Computed values

r²SCAN+U+rVV10 run on ilmenite O3SnTi finished: compression modulus = 44 GPa [observed: bulk modulus 23 GPa (synchrotron powder diffraction in a diamond anvil cell to 19 GPa)]
r²SCAN run on Ni2Y5 in C2/c finished: compression modulus = 55 GPa